DFT (LDA) run on K3SbCl6 in Fm-3m, no. 225 (remark: doubtful: it includes the strain energy of another functional's geometry) finished: formation enthalpy = -1.7 eV/atom
DFT-PBE run on Ti2N2O in Cmc21, +1% uniaxial strain along [100] finished: volume = 17 Å^3/atom
rigid-ion Morse (force field) run on cubic perovskite magnesium titanate finished: K0 = 172 GPa; vs experiment: MgTiO3 (R-3): bulk modulus 161 GPa (single crystal, high-pressure single-crystal X-ray diffraction)
DFT-PBE run on PdNiIn3 in P3m1 finished: volume = 20 Å^3/atom
PET-OMAD-S (machine-learned potential) run on Cu2V6CO in P4/mmm, no. 123, biaxially strained by +3% in the (001) plane finished: volume = 12 Å^3/atom
DFT (LDA) run on Bi4P3Cl3 in C2/m, no. 12, biaxially strained by -1.5% in the (001) plane finished: density of states N(E) averaged over approximately EF ± 0.2 eV = 0.321 states/eV per atom
DFT-r2SCAN run on NbPb2AlO6 in Amm2, no. 38, ordering with Amm2 symmetry, 67% of pairs unlike finished: volume = 12 Å^3/atom
HSE06@PBE run on Mg2HgSeTe2 in P3m1, no. 156, biaxially strained by -1.2% in the (0001) plane finished: calculated minimum direct band gap = 1.175 eV